First-principles data

| formula | symmetry | system | functional | remark | result | experiment |
|---|---|---|---|---|---|---|
| Rb₂Na₂TiTe₄ | C222, no. 21 | - | HSE06 | - | theoretical smallest direct gap 2.210 eV | - |
| pyrite-type NiS₂ | - | - | r²SCAN | - | bulk modulus K 112 GPa | bulk modulus = 109 GPa (vaesite, isothermal, linear P-V fit to 4 GPa, static compression) |
| La₂SnSe | P4/mmm, no. 123 | - | r²SCAN | - | cell volume per atom 32.4 Å^3/atom | - |
| Z phase (NbCrN) | - | +2% [001] uniaxial strain | HISS | - | cell volume per atom 10.9 Å^3/atom | unstrained NbCrN (P4/nmm): volume = 11.36 Å³/atom (diffraction) |
| NiAl₂ | Fm3̄m, no. 225 | - | PBEsol | without LO-TO splitting | highest optical phonon frequency at Γ 318 1/cm | - |
| MgZn2SSe2 | Cmc21 | - | r²SCAN | - | formation energy -1.10 eV per atom | - |
| Ba₃Ti₂O₇ | I4/mmm, no. 139 | - | SevenNet-0+D3(BJ) (machine-learned potential) | without LO-TO splitting | highest optical phonon frequency at Γ 604 1/cm | - |
| Ca₆MgCd₃Al₂ | I4mm, no. 107 | - | PBEsol | - | theoretical band gap 0.00 eV | - |
| Mg₂In₂Br₅Cl | I4/mmm, no. 139 | - | r²SCAN | - | formation energy -1.42 eV per atom | - |
| BaZnSi2N4 | I-4 | - | PBEsol | - | electron effective mass 0.30 m_e | - |
| TlCdRhCl6 | P312 | - | HISS+SOC | - | minimum optical phonon frequency ω_min at the Γ point (imaginary modes negative) 32.64 1/cm | - |
| MgGeSe2 | P63mc | - | rVV10 | - | cell volume per atom 26.9 Å^3/atom | - |
| H₄SnNI₃ | R3, no. 146 | - | GAM | without LO-TO splitting | highest optical phonon frequency at Γ 3469 1/cm | - |
| CoNi₃Al₈ | Pm3̄m, no. 221 | - | PET-OMat-S (machine-learned potential) | - | cell volume per atom 15.2 Å^3/atom | - |
| NaRb2TlCl6 | R-3 | - | PBEsol | without LO-TO splitting | highest optical phonon frequency at Γ 260 1/cm | - |
| Sc3AlN | Cmmm | - | r2SCAN+D3(BJ)-ATM | - | formation energy -1.16 eV per atom | - |